Calculated properties

Calculations on monoclinic YK<sub>3</sub>F<sub>6</sub> with r2SCAN yield a volume of 18 Å³/atom. With r2SCAN, we obtain for Zn<sub>2</sub>Ca (space group #74) a volume of 21 Å³/atom. Calculations on Ir<sub>2</sub>LaP<sub>2</sub> (space group #129) with r2SCAN yield a volume of 17 Å³/atom. With r2SCAN, we obtain for ThCuAsP (space group P4/nmm) a volume of 19 Å³/atom. Calculations on PtBe (space group P63/mmc) with PBE yield a volume of 12 Å³/atom. With PBEsol, we obtain for Re3B (space group C2/m) a volume of 12 Å³/atom. Measurements on Re3B (Cmcm) find a volume of 12.21 Å³/atom (diffraction). With r2SCAN, we obtain for Th<sub>5</sub>Zn<sub>2</sub>As<sub>2</sub>N<sub>6</sub> (space group #164) a volume of 18 Å³/atom. Calculations on matlockite-type SrIF with r2SCAN yield a volume of 28 Å³/atom. With r²SCAN+rVV10, we obtain for Sn<sub>2</sub>Ni<sub>2</sub>La (space group #129) a volume of 20 Å³/atom. Calculations on TaO<sub>5</sub>As (space group #85) with PBEsol yield a volume of 12 Å³/atom. Calculations on L12 Al<sub>3</sub>Sc (space group #221) with r2SCAN yield a volume of 17 Å³/atom. With r²SCAN+rVV10, we obtain for AlLaF<sub>6</sub> (space group #12) a volume of 12 Å³/atom. With r2SCAN, we obtain for NbO<sub>5</sub>P (space group #129) a volume of 12 Å³/atom. As measured, NbO5P (P4/n) has a volume of 11.97 Å³/atom (diffraction). With r2SCAN, we obtain for Hf<sub>11</sub>GaN<sub>12</sub> (space group #156) a volume of 12 Å³/atom. Calculations on NbIO<sub>6</sub> (space group #149) with r²SCAN+rVV10 yield a volume of 15 Å³/atom. With r2SCAN, we obtain for PtMg<sub>2</sub> (space group #140) a volume of 19 Å³/atom. Calculations on Ru<sub>2</sub>KP<sub>2</sub> (space group #139) with r²SCAN+rVV10 yield a volume of 20 Å³/atom. With r2SCAN, we obtain for RhCuTl<sub>2</sub>Cl<sub>6</sub> (space group #146) a volume of 25 Å³/atom. With r2SCAN, we obtain for NbCs<sub>3</sub>O<sub>4</sub> (space group #11) a volume of 25 Å³/atom. Calculations on KSbF<sub>6</sub> (space group #148) with r2SCAN yield a volume of 15 Å³/atom. Calculations on Pd<sub>3</sub>SrCsSb<sub>3</sub> (space group #12) with r²SCAN+rVV10 yield a volume of 27 Å³/atom. Calculations on L12 ZnPt<sub>3</sub> with PBEsol yield a volume of 15 Å³/atom. In experiments on it, the volume is 14.75 Å³/atom (diffraction). Calculations on U<sub>2</sub>HgO<sub>7</sub> (space group #12) with r²SCAN+rVV10 yield a volume of 13 Å³/atom. With r²SCAN+rVV10, we obtain for PdRuTi<sub>2</sub> (space group #225) a volume of 15 Å³/atom. With PBE, we obtain for Sn<sub>3</sub>Ir<sub>3</sub>YLa<sub>2</sub> (space group #38) a volume of 23 Å³/atom. With PBE, we obtain for Ca2Pt (space group Pnnm) a volume of 32 Å³/atom. With r2SCAN, we obtain for Al<sub>2</sub>YLaO<sub>6</sub> (space group #31) a volume of 11 Å³/atom. Calculations on WVSi<sub>4</sub> (space group #181) with r2SCAN yield a volume of 13 Å³/atom. With r²SCAN+rVV10, we obtain for PbHfO4 (space group Cmmm) a volume of 13 Å³/atom. With r²SCAN+rVV10, we obtain for BiHf<sub>2</sub> (space group #12) (without spin polarization) a volume of 23 Å³/atom. Calculations on LuSb2O4Cl (space group P4212) (no spin) with r2SCAN yield a volume of 16 Å³/atom. Calculations on PbOF (space group #15) with optB86b-vdW yield a volume of 15 Å³/atom.